Simulation summary

r2SCAN with spin–orbit coupling gives BiCa3P [P21/m] a r2SCAN band gap with spin-orbit coupling of 0.59 eV.
r2SCAN with spin–orbit coupling predicts that KNaBeF4 [P21/m] has a r2SCAN band gap with spin-orbit coupling of 8.06 eV.
r2SCAN with spin–orbit coupling gives ZnInAlTeSe3 [P1] a r2SCAN band gap with spin-orbit coupling of 1.68 eV.
r2SCAN with spin–orbit coupling gives PdZn2O4 [Imma] a r2SCAN band gap with spin-orbit coupling of 0.25 eV.
r2SCAN with spin–orbit coupling gives C16H14S2 [P-1] a r2SCAN band gap with spin-orbit coupling of 3.29 eV.
r2SCAN with spin–orbit coupling predicts that InCuSb2Se5 [Cmc21] has a r2SCAN band gap with spin-orbit coupling of 0.43 eV.
r2SCAN with spin–orbit coupling gives Ti2ON2 [P1] a r2SCAN band gap with spin-orbit coupling of 1.34 eV.
r2SCAN with spin–orbit coupling predicts that beta-BeCl2 has a r2SCAN band gap with spin-orbit coupling of 7.04 eV.
r2SCAN with spin–orbit coupling predicts that VTlO3 [Pbcm] has a r2SCAN band gap with spin-orbit coupling of 3.07 eV.
r2SCAN with spin–orbit coupling predicts that RaPbF4 [P4/nmm] has a r2SCAN band gap with spin-orbit coupling of 4.37 eV.
r2SCAN with spin–orbit coupling gives Y2Te5O13 [P-1] a r2SCAN band gap with spin-orbit coupling of 3.39 eV.
r2SCAN with spin–orbit coupling predicts that Na2Ge2S5 [Cmcm] has a r2SCAN band gap with spin-orbit coupling of 3.07 eV.
r2SCAN with spin–orbit coupling gives SnGe3O8 [Immm] a r2SCAN band gap with spin-orbit coupling of 2.10 eV.
r2SCAN with spin–orbit coupling predicts that C4N4S4Cl2 [Pbca] has a r2SCAN band gap with spin-orbit coupling of 1.23 eV.
r2SCAN with spin–orbit coupling gives Se [Cc] a r2SCAN band gap with spin-orbit coupling of 1.50 eV. Measurements on Se (hexagonal selenium, P3121) find a band gap of 1.8 eV (quoted experimental value).
r2SCAN with spin–orbit coupling gives Cd7P10 [Fdd2] a r2SCAN band gap with spin-orbit coupling of 1.39 eV.